Simulation summary

* ordered GaTe0.5S0.5 in P-6m2, No. 187, (0001) in-plane biaxial strain of +1.5%: PBE+D3(BJ) volume per atom 26.1 Å^3/atom
* ε-InSe: LDA volume per atom 28.2 Å^3/atom
* CoNi4Si10 in I4/m: r²SCAN volume per atom 12.8 Å^3/atom
* PbZrO3 in P4mm, No. 99, (100) in-plane biaxial strain of -1.5%: CHGNet 0.3.0 (machine-learned potential) volume per atom 15.0 Å^3/atom [experiment: unstrained PbZrO3 (Pbam): volume 14.27 Å³/atom (100 K, diffraction)]
* orthorhombic BaTiO3: MACE-MPA-0 (machine-learned potential) volume per atom 13.5 Å^3/atom [experiment: volume 12.85 Å³/atom (diffraction)]
* Be5ZnO6 in Cm, +1% biaxial strain in the (001) plane: PBE volume per atom 7.9 Å^3/atom
* Mo2SSe2Te in Cm, No. 8, +2.4% axial strain in the [001] direction: r2SCAN+D3(BJ) volume per atom 21.2 Å^3/atom
* W2IrCo2B5 in Imm2: PBE volume per atom 10.1 Å^3/atom
* In5Te3S2 in I4/mmm, -3% uniaxial strain along [100]: PBEsol volume per atom 26.3 Å^3/atom
* LaVMo2 in P2/m, No. 10: PBEsol volume per atom 19.0 Å^3/atom
* GeSi5C6 in P31m, No. 157: PET-OMat-S (machine-learned potential) volume per atom 10.8 Å^3/atom
* body-centered cubic Ag3PO4: PBE volume per atom 14.2 Å^3/atom [experiment: volume 13.68 Å³/atom (diffraction)]